Computed values

Within WC, K substituting for Ba in Cs2BaHfS4 (P-3m1) (1 in 4) (remark: doubtful: it includes the strain energy of another functional's geometry) is found to have a substitutional energy of 3.11 eV.
A sheet of 2H-MoTe2 (P63/mmc) (3 layers) was studied in HSE03, where its computed energy gap equals 1.21 eV. When MoTe2 (P63/mmc) is measured, the optical gap is 1.1 eV (nanostructure, 1 layer, absorption spectrum).
A 2D form of CdI2-type tin(IV) selenide (1L) was studied in HSEsol, where its computed Eg (direct) equals 1.752 eV. Experiment gives bulk SnSe2 (P-3m1) a smallest direct gap of 1.62 eV (optical measurement).
Within PBE+D3(BJ), a 2D form of monoclinic NbMoS₄ (Cm) (1L) is found to have a nearest-neighbor distance averaged over all atoms of 2.421 Å, a z_max − z_min of the atomic positions of 3.135 Å, an a-axis length of 3.245 Å and a lattice parameter b of 5.625 Å.
Within r²SCAN+D4, a 2D form of monoclinic ordered InTe₀.₂₅Se₀.₂₅S₀.₅ (Pm) (2-layer-thick film) is found to have a computed energy gap of 1.51 eV.
rhombohedral ScAlIn₂O₆ (R3) was studied in MACE-MPA-0+D3(BJ) (machine-learned potential), where its GH equals 83.60 GPa, its Young's modulus E in the Hill approximation equals 216.8 GPa, its C11 equals 320.2 GPa, its C12 equals 148.3 GPa, its C13 equals 111.3 GPa and its C33 equals 244.0 GPa.
The (111) face of vacancy-ordered double perovskite cesium tin(IV) chloride (18.6 Å thick) was studied in DFT (r2SCAN), where its surface formation energy equals 0.08 J/m2.
The (001) surface of epsilon-FeSi (P213) (8.8 Å film) was studied in SCAN, where its computed energy gap equals 0.00 eV. Experiment gives bulk FeSi (B20, P213) a band gap of 0.06 eV (approximate value).
Within DFT (PBE), cubic ordered RbCd₀.₅Hg₀.₅F₃ (Fm3̄m) is found to have a ΔEf of -2.20 eV per atom.
Cobalt on the ruthenium site (next to 6 Ge, 6 Ru and 1 Si) in rhombohedral ordered RuGe₀.₇₅Si₀.₂₅ (R3) (1 out of 16) was studied in DFT (r2SCAN), where its a-axis length equals 6.821 Å, its unit-cell edge length c equals 8.285 Å, its average bond length at the dopant site (13 nearest neighbors) equals 2.730 Å and its relative change in volume per atom equals -0.728 %.
Within DFT (PBEsol), orthorhombic Be₃ZnO₄ (Amm2) is found to have a low-frequency dielectric constant of 8.2.
rhombohedral CdSnS₃ (R3̄) was studied in DFT (PBE), where its average volume per atom equals 22.9 Å³/atom.